Compound & Symmetry & Case & experiment & Theory & Calculated energy gap [eV] \\
\hline
AlInP$_{2}$ & P3m1 & - & Al0.5In0.5P (alloy, F-43m): smallest direct gap = 2.69 eV (film, 5 K) & PBE0@PBE & 2.85 \\
Zn$_{8}$Au$_{5}$Ag$_{3}$ & Pm$\bar{3}$m & - & - & DFT (PBEsol) & 0.00 \\
Cu2GaAlO4 & P-3m1 & (10-10) surface, 7.6 Å film & bulk CuAl0.5Ga0.5O2 (alloy, R-3m): band gap = 2.84 eV (optical absorption) & DFT (LDA) & 0.88 \\
Pb3SSeTe & P3m1 & - & - & DFT (PBE) & 0.58 \\
monoclinic gallium(III) oxide & - & (100) slab, 11.9-Å-thick slab & bulk Ga2O3 (β, C2/m): optical gap = 4.7 eV (single crystal, (100) face, UV transmission) & HSE06@PBE & 3.97 \\
orthorhombic GeS & Pnma & sheet, 2 layers & GeS (Pnma): band gap = 1.6 eV (nanostructure, 60 layers, absorption edge) & PBE0@PBE & 2.75 \\
InScY$_{2}$N$_{4}$ & C2/m & (010) slab, 6.7-Å-thick slab & - & HSE03 & 1.60 \\
disilicon dinitride oxide (Si$_{2}$N$_{2}$O) & Cmc2$_{1}$ & (110) slab, 14.2-Å-thick slab & - & HSE06@PBE & 5.27 \\
Na2BaMgN2O8 & P-3 & - & - & hybrid DFT (HSE06) & 6.43 \\
Fe$_{2}$Mn & Fmmm & (001) slab, 5.9-Å-thick slab & - & DFT (PBE) & 0.00 \\
In$_{2}$TeSe & P4/mmm & - & - & DFT (PBE) & 0.00 \\
Sb2Te3 & R-3m & sheet, 2 layers & bulk Sb2Te3 (R-3m): band gap = 0.28 eV & PBE+D3(BJ) & 0.40 \\
NbTiC$_{2}$ & R$\bar{3}$m & - & - & rSCAN & 0.00 \\
zinc-blende CdSe & F-43m & (110) surface, 13.1 Å film & bulk CdSe (zincblende, F-43m): band gap = 1.7 eV (300 K) & hybrid DFT (HSE06) & 2.00 \\
BeHgCdTe$_{3}$ & P3m1 & (11$\bar{2}$0) slab, 8.9-Å-thick slab & - & DFT (PBE) & 1.23 \\
AgNi & - & (110) film, thickness ~8 Å, Cu replacing the outermost Ag atoms & - & DFT (PBEsol) & 0.00 \\
hafnium diselenide (HfSe$_{2}$) & P6$_{3}$/mmc & - & HfSe2 (1T octahedral layered, P-3m1): band gap = 1.13 eV & DFT (PBE) & 0.00 \\
Ni$_{2}$Co$_{3}$Ir & P$\bar{3}$m1 & - & - & vdW-DF-C09 & 0.00 \\
LiTiO2 & I41/amd & (100) surface, 10.2 Å film & - & DFT (r2SCAN) & 0.00 \\
Ba$_{2}$S$_{3}$ & I4$_{1}$md & - & - & hybrid DFT (HSE06) & 2.63 \\
Ti$_{7}$C$_{2}$N$_{5}$ & C2/m & - & - & DFT (PBE) & 0.00 \\
GaInPAs & R3m & - & - & WC & 0.00 \\
ZrSeTe & R3m & sheet, 2 layers & - & rSCAN & 0.50 \\
InSc$_{5}$N$_{6}$ & C2/m & (100) slab, 9.5-Å-thick slab & - & DFT (PBE) & 0.56 \\